Simulation summary

compound; space group; system; lab value; method; remark; result
4H-zinc(II) sulfide; P6₃mc; -; band gap 3.85 eV (4H); PBE; -; calculated electronic band gap 2.4 eV
Na2La2Si3O10; I4/mmm; -; -; PBEsol; -; electron band mass 0.43 m_0
Na2 Ni2 O3; P2₁/c; -; -; PBE+U; -; "lattice parameter along the a axis 5.837 Å; unit-cell edge length b 5.794 Å; unit cell dimension c 6.142 Å; cell angle beta (conventional cell) 119.6 °"
Hf3 N5 V2; Immm; -; -; PW91; doubtful: it includes the strain energy of another functional's geometry; formation energy per atom -1.5 eV/atom
Ge1 O4 W1; Pnna; -; -; PBE; -; electron band mass 2.65 m_0
RbLuSn2O6; Amm2; at 1.5 GPa; -; r2SCAN; -; volume 13 Å³/atom
hexagonal germanium oxide; -; -; band gap 6.6 eV (hexagonal, quartz type); RPBE; -; calculated electronic band gap 3.4 eV
Ge1 O6 Si1 W1; P2; at p = 6 GPa; -; rev-vdW-DF2; -; volume 14 Å³/atom
Au1 Ga1 Te2; R3̄m; at p = 4 GPa; -; r2SCAN; -; "density of states N(E) averaged over approximately EF ± 0.2 eV 0.454 states/eV per atom; mean Fermi speed 8.801 10⁵ m/s"
H6 Li2 Pb1 Sr1; P4/mmm; -; -; PET-OMat-S (machine-learned potential); without LO-TO splitting; highest phonon wavenumber at q = 0 (without LO–TO splitting) 1122 cm-1
Al1 In1 O3; R32; +2.25% axial strain along [11̄00] at fixed cross-section; -; WC; -; calculated electronic band gap 2.3 eV
ordered Sc₀.₇₅Al₀.₂₅N; C2/m; -2.4% biaxial strain parallel to (001); -; r2SCAN; -; softest optical mode frequency at q = 0 (negative if unstable) 154.0 cm-1
Mo1 N5 Ti4; C2/m; -; -; GFN1-xTB (tight binding); -; volume 9 Å³/atom
Mo1 Si4 Ti1; F222; uniaxial strain ε = +3% along [001]; -; PET-OMat-S (machine-learned potential); -; volume 14 Å³/atom
Cs₂SnI₆ (cesium hexaiodostannate(IV)); Fm3̄m; -1.5% biaxial strain parallel to (001); -; HSEsol; -; calculated electronic band gap 0.5 eV
KYF4; R-3m; +3% shear strain between [0001] and [1-100]; -; LDA; -; "ΔE vs. the undeformed cell 1.262 meV atom⁻¹; shear component of the stress tensor 0.967 GPa"
Co1 Cs1 O8 Te2; C2/m; -; -; PBE+U; -; maximum site-projected spin moment 3.100 μ_B
Br3 I3 Na2 Sn1; Fmm2; -; -; LDA; doubtful: it relaxed to a cell whose proportions differ from the given one's by over 8%; electron band mass 0.27 m_0
Al3 As1 In1 N3; P3m1; lattice fixed to that of InGa₃N₃As; -; PBE+D3(BJ); -; density of states N(E) averaged over approximately EF ± 0.2 eV 0.113 states/eV per atom
MgO (magnesia); -; at p = 1.5 GPa; MgO (magnesia, Fm-3m) at ambient pressure: band gap 7.8 eV; GW (G₀W₀@PBE); -; calculated Eg^dir 7.447 eV
Sn4ZnS5; I4/mmm; at 3 GPa; -; HSE06; -; calculated electronic band gap 0.2 eV
hexagonal copper monoselenide; -; -; -; optB88-vdW; -; density of states N(E) averaged over approximately EF ± 0.4 eV 0.333 states/eV per atom
TlBiS2; P63/mmc; on the lattice of TlInS2; -; SevenNet-0 (machine-learned potential); -; "elastic stiffness coefficient c44 27.16 GPa; ν_VRH 0.380; isotropic aggregate VP 3.272 km/s; transverse sound velocity vt of the polycrystalline aggregate 1.439 km/s; ΘD (elastic) 165.8 K"
In4Te2SeS; I-4m2; +4.5% biaxial strain in the (001) plane, other dimensions held; -; PBEsol; -; "avg. NN distance rNN 2.866 Å; smallest first-neighbour distance of tellurium 3.074 Å; distance from Te to its farthest first-shell neighbor 3.174 Å"
Ni3Ti-type HfPd₃; -; -; formation enthalpy -354 kJ/mol; PET-OMat-S (machine-learned potential); -; formation energy per atom -0.9 eV/atom
Ba1 Hf1 O6 Sr1 Ti1; F4̄3m; at p = 20 GPa; -; PBEsol; -; calculated Eg^dir 2.686 eV
C1 N5 Ti6; P2/m; +0.8% biaxial strain parallel to (001); -; CHGNet 0.3.0 (machine-learned potential); -; volume 10 Å³/atom
cubic potassium silicofluoride; -; uniaxial strain ε = +0.8% along [001]; -; BLYP; -; electron band mass 0.55 m_0
cuprite dicopper oxide; -; uniaxial strain ε = +1.5% along [111]; -; PBEsol; -; "ΔE vs. the undeformed cell 0.023 meV atom⁻¹; uniaxial stress σ (positive in tension) 0.092 GPa"
Br4 Cu1 Ga1; P2/m; lattice fixed to that of CuGaCl₄; -; HSE06; doubtful: the step to a band edge, which was taken from another method's bands, may not hold here; calculated Eg^dir 1.495 eV
wurtzite AlN; P63mc; -1% uniaxial strain along [0001]; unstrained AlN (P63mc): volume 10.43 Å³/atom (diffraction); MEAM (force field); -; volume 10 Å³/atom
Cu3 Li1 O8; Amm2; -; -; PBEsol; -; softest optical mode frequency at q = 0 (negative if unstable) 59.98 cm-1